{"compound": "BiPO4", "space_group": "Cmcm", "experiment": "BiPO4 (P21/m): volume = 13.44 Å³/atom (diffraction)", "method": "r2SCAN+D3(BJ)", "V/N [A^3/atom]": 13.2}
{"compound": "WRu3In2", "space_group": "P4/mmm", "method": "PBEsol", "V/N [A^3/atom]": 15.7}
{"compound": "CS14", "space_group": "R-3m", "experiment": "volume = 25.30 Å³/atom (diffraction)", "method": "LDA", "V/N [A^3/atom]": 22.4}
{"compound": "GeSe2", "space_group": "P6_3mc", "system": "ε_biax = -4.5% in the (0001) plane", "method": "vdW-DF-cx", "V/N [A^3/atom]": 22.1}
{"compound": "AlCuW", "space_group": "Fmmm", "method": "PBEsol", "V/N [A^3/atom]": 14.1}
{"compound": "Sn2Li2BrCl5", "space_group": "P1", "method": "r2SCAN+rVV10", "V/N [A^3/atom]": 24.9}
{"compound": "ZnAgCu2", "space_group": "P4/mmm", "method": "PBEsol", "V/N [A^3/atom]": 13.2}
{"compound": "hexagonal Mn3Ge", "space_group": "P63/mmc", "system": "+2.4% biaxial strain in the (0001) plane", "method": "HISS", "V/N [A^3/atom]": 17.7}
{"compound": "Al5Ag3", "space_group": "P-6m2", "method": "optB86b-vdW", "V/N [A^3/atom]": 16.6}
{"compound": "Ge8SiC", "space_group": "Imm2", "system": "ε_biax = -2.4% in the (001) plane", "method": "r2SCAN", "V/N [A^3/atom]": 19.5}
{"compound": "B1 InN", "system": "ε_biax = -1.6% in the (110) plane", "experiment": "unstrained InN (P63mc): volume = 15.39 Å³/atom (diffraction)", "method": "LDA", "V/N [A^3/atom]": 11.9}
{"compound": "AlNaTe2", "space_group": "P-4m2", "method": "r2SCAN", "V/N [A^3/atom]": 34.1}
{"compound": "BiCaN", "space_group": "Pmmn", "method": "r2SCAN", "V/N [A^3/atom]": 21.8}
{"compound": "Cd4SeSPo2", "space_group": "I-4", "method": "PBEsol", "V/N [A^3/atom]": 31.4}
{"compound": "HgCdMgS3", "space_group": "Cm", "method": "PET-MAD-S 1.6+D3(BJ) (machine-learned potential)", "V/N [A^3/atom]": 24.3}
{"compound": "Al3GaBP5", "space_group": "R3m", "system": "ε_biax = -1% in the (0001) plane", "method": "PBEsol", "V/N [A^3/atom]": 18.3}